DFT results

Experimentally, unstrained Ag3BO3 (R32) has a volume of 13.59 Å³/atom (diffraction). Calculations on silver orthoborate in R32, rhombohedral (under uniaxial strain of -1.2% in the [0001] direction) with PBEsol yield a volume of 12.7 Å^3/atom.